Calculated properties

compound; space group; case; theory; calculated band gap [eV]; experimental value
Sc4InN5; No. 87; (100) surface plane, 14.4 Å thick layer; GGA-PBE; 1.12; -
Bi3SbTe6; Pm; -; LDA; 0.15; -
cobalt monoselenide (CoSe); No. 129; 2D sheet, layer count 3; LDA; 0.00; -
thortveitite-type In2Ge2O7; C2/m; (110) surface, 16.0 Å film; HSE06@PBE; 3.18; bulk In2Ge2O7 (C2/m): band gap 4.43 eV
1T-stannic selenide; No. 164; 2D sheet, layer count 4; HSE06@PBE; 1.15; bulk SnSe2 (P-3m1): band gap 1.2 eV (300 K, optical absorption)
boron nitride (BN); No. 187; -; HSE; 5.67; optical gap 6.04 eV (deep-UV cryogenic micro-photoluminescence of the exciton)
InAs; -; (110) film, about 9 Å thick, with P for the outermost As; HSE06@PBE; 1.43; -
alpha-GeSe; Pnma; sheet, 4 layers; HSE06@PBE; 1.30; GeSe (Pnma): band gap 1.26 eV (nanostructure, 4 layers, diffuse reflectance)
MgSnSSe; R3m; (11-20) surface, 3.9 Å film; LDA; 2.19; -
orthorhombic MgSiN2; Pna21; (010) surface, 12.9 Å film; HSE06@PBE; 4.32; bulk MgSiN2 (Pna21): band gap 5.6 eV (X-ray emission and absorption)
Ta2NbN3; -; slab cut parallel to the (10-10) plane, slab thickness of about 9 Å, surface indexed in the ordered cell; GGA-PBEsol; 0.00; -
WSSe; No. 156; 2D sheet, 1-layer slab; HSE03; 2.03; WSSe (P3m1): optical gap 1.9 eV (film, 1 layer, 0 K, photoluminescence)